crystal  symmetry  system  functional  remark  result  measured
V₂Te (vanadium telluride)  Pmmn, #59  -  DFT (r2SCAN)  -  density 7.05 g/cm³; energy above competing phases 289 meV/atom; cohesive energy 4.01 eV/atom; states at Fermi level 0.67 per eV per atom  -
Al2Si34C35O  Fmm2  -  DFT (r2SCAN)  -  theoretical band gap 1.6 eV  -
Ta₂Ir₂GaAs (tantalum iridium gallium arsenide)  I4̄2d, #122  -  DD-r2SCANH with spin-orbit coupling  -  theoretical band gap 1.2 eV  -
ε-FeSi  P213  -  DFT (r2SCAN)  the magnetic order is undecided  largest atomic moment 1.50 μB; magnetisation 0.00 T; size of the spin polarisation at Fermi level 0.00 %; lead of parallel spins over the best other order -3 meV per magnetic atom  FeSi (phase not stated): saturation moment per atom = 0.1 μB (5 K, disordered alloy, per Fe atom, magnetisation measurements)
gallium arsenide  -  interstitial hydrogen atom (Hᵢ)  r2SCAN, against HSE06's band edges  -  defect's donor level, below the conduction-band bottom 0.52 eV; defect's deepest level, from the nearer band edge 0.52 eV; defect's acceptor level, above the valence-band top 0.83 eV; formation energy of interstitial H⁺ at the valence-band top 1.49 eV  -
MgSc₂HfTe₆ (magnesium scandium hafnium telluride)  P3̄1m, #162  -  r2SCAN+rVV10, harmonic  -  lowest optical phonon at Γ (negative if imaginary) by r2SCAN 33 cm⁻¹; highest phonon at Γ without the LO shift by r2SCAN 272 cm⁻¹; lowest phonon among the waves that double the cell (negative if imaginary) by r2SCAN 15 cm⁻¹; most imaginary phonon (negative, or 0 if there is none) by r2SCAN 0 cm⁻¹; top of the phonon spectrum by r2SCAN 277 cm⁻¹; mean phonon frequency by r2SCAN 130 cm⁻¹  -
Y₃Al₃Ti₂O₁₂ (yttrium aluminum titanium oxide)  Ia3̄d, #230  -  DFT (r2SCAN)  the magnetic order is undecided  magnetic moment 0.1 μB/atom  -
BaIn₂O₄ (barium indium oxide)  Fd3̄m, #227  -  hybrid DFT (HSE06)  -  magnetic moment 0.0 μB/atom  -
NaMg₆AlGe₃O₁₄HF  P1̄, #2  -  DFT (r2SCAN)  -  bulk modulus 71 GPa  -
Gd₂GaHf₃N₃ (gadolinium gallium hafnium nitride)  C2/m, #12  (201̄) face  DFT (r2SCAN)  -  surface energy 1.9 J/m2  -
Ba-La-Pd compound BaLaPd₂  Pmmn, #59  -  DFT (r2SCAN)  -  bulk modulus 35 GPa  -
Ta-Nb-W-Re compound Ta₂NbW₂Re₄  I4/mmm, #139  (107) face  DFT (r2SCAN)  -  work function 4.5 eV  -
(010) Tc₂Ti₁₅Pb₂Ca₁₃O₄₈ surface  P1, #1  -  DFT (r2SCAN)  -  surface energy 1.1 J/m2  -
BiSbO₃  Pna2₁, #33  tin-on-antimony substitution (Sn(Sb))  derived from HSE06, and from the study of a defect (r2SCAN, against HSE06's band edges)  -  distance of the dopant's acceptor level from the nearer band edge 1.52 eV  -
Pd₁₆B₃ (palladium boride)  C2/c, #15  (010) face  DFT (r2SCAN)  -  adsorption energy of whole CO2 in r2SCAN -0.26 eV  -
Cs₆ScSb₃ (cesium scandium antimonide)  P2₁/m, #11  -  r2SCAN+rVV10  -  magnetic moment 0.0 μB/atom  -
Li₁₂Al₁₃O₂₆ (lithium aluminum oxide)  R3̄, #148  -  DFT (r2SCAN)  -  shear modulus 102 GPa; Young's modulus 249 GPa  -
LBO (LiB3O5)  Pna21  -  DFT (r2SCAN)  -  theoretical band gap 7.2 eV  band gap = 7.75 eV (298 K, direct)
γ-silver tungstate  -  -  hybrid DFT (HSE06)  -  theoretical least direct gap 3.30 eV; theoretical band gap with spin-orbit coupling 3.21 eV  band gap = 3.21 eV (powder, diffuse reflectance)
monoclinic Mo₈O₂₃  P2/c, #13  -  r2SCAN+U  -  theoretical least direct gap 0.27 eV  -
La₂GaSe (lanthanum gallium selenide)  Cmcm, #63  -  DFT (r2SCAN)  -  magnetic moment 0.0 μB/atom  -
Al7Ge33  P-3  element: Al  DFT (r2SCAN)  -  surface energy of the lowest termination of the easiest face 0.46 J/m²; work function of the lowest termination of the easiest face 4.53 eV; share of Al in the easiest face as seen from above 41 %  -
perovskite dysprosium orthogallate  -  -  DFT (r2SCAN)  4f moments left out  magnetic moment 0.0 μB/atom  -
inverse spinel copper(II) gallate  P4₁22, #91  -  hybrid DFT (HSE06)  -  theoretical band gap 3.5 eV  CuGa2O4 (amorphous): optical gap = 3.59 eV (film, as-deposited by RF sputtering, not crystallized, Tauc plot)